Calculated properties

Crystal & Symmetry & Case & Theory & Remark & Result & observed \\
\hline
BaLaMg2 & P4/mmm & - & HSE & without LO-TO splitting & highest phonon wavenumber at q = 0 (without LO–TO splitting) 180 1/cm & - \\
Ag4Pd4Ge & I4/mmm & constrained to the Cu4Ag4Ge lattice & BLYP & doubtful & electronic density of states near the Fermi level (within about 0.2 eV) 0.380 states/eV per atom & - \\
CsNaS2 & Imm2 & - & HSEsol & - & theoretical electronic band gap 2.59 eV & - \\
SnHfV2S8 & P2/m & - & rVV10 & - & lowest zone-center optical phonon frequency (negative if imaginary) -119.0 1/cm & - \\
Sr2Lu2Cu2SeS5 & Cm & - & WC & doubtful: it includes the strain energy of another functional's geometry & formation energy per atom -1.79 eV/atom & - \\
Na2Li2CaP2 & R-3m & - & SG4 & - & elastic modulus C33 50.04 GPa; elastic modulus C44 28.85 GPa; isotropic Poisson ratio (VRH) 0.197; vL (polycrystal) 6.180 km s⁻¹; transverse acoustic velocity vT in polycrystalline form 3.796 km s⁻¹; Debye temperature (elastic) 466.1 K & - \\
Hf2PbN & P6_3/mmc & - & HSE12s & - & electronic density of states near the Fermi level (within about 0.2 eV) 0.338 states/eV per atom & - \\
As4Se3 & R-3m & - & vdW-DF-cx & - & G_Hill 30.81 GPa; VRH-averaged elastic modulus E 77.33 GPa; elastic modulus C11 115.5 GPa; elastic modulus C12 36.43 GPa; elastic modulus C13 36.62 GPa; elastic modulus C33 54.78 GPa & - \\
GaAl2N3 & Imm2 & uniaxial strain ∥ [001]: +0.75% & GGA-PBEsol & - & lowest zone-center optical phonon frequency (negative if imaginary) 209.3 1/cm; mean electronic dielectric constant ε∞ 4.992; isotropically averaged refractive index n(λ → ∞) 2.234 & GaAl2N3 (alloy, P63mc): refractive index 2.211 (film, along c, prism coupling at 632.8 nm) \\
SbTaO4 & Pnc2 & - & DD-r2SCANH & - & theoretical electronic band gap 4.46 eV & SbTaO4 (phase not stated): band gap 3.7 eV (powder) \\
Li5PO & P4/mmm & - & GGA-PBEsol & - & volume 11.0 Å³ per atom & - \\
VCo3Al2 & P4/mmm & uniaxial strain ∥ [001]: +2.4% & r²SCAN & - & theoretical electronic band gap 0.00 eV & - \\
RuGe & P6/mmm & constrained to the FeGe lattice & r2SCAN+SOC & - & magnetic moment per atom 0.43 Bohr magnetons per atom & - \\
Y4SiGe3O14 & Pm & - & SOGGA11 & doubtful & hole effective mass mh* harmonically averaged over directions 4.591 mₑ & - \\
Ba3La4O9 & R3 & - & GGA-PBEsol & doubtful & hole effective mass mh* harmonically averaged over directions 2.245 mₑ & - \\
ordered Mg0.75Hg0.25O & P-6m2 & - & SevenNet-l3i5 (machine-learned potential) & - & G_Hill 21.94 GPa; VRH-averaged elastic modulus E 61.94 GPa; elastic modulus C11 155.7 GPa; elastic modulus C12 142.4 GPa; elastic modulus C13 88.88 GPa; elastic modulus C33 128.2 GPa & - \\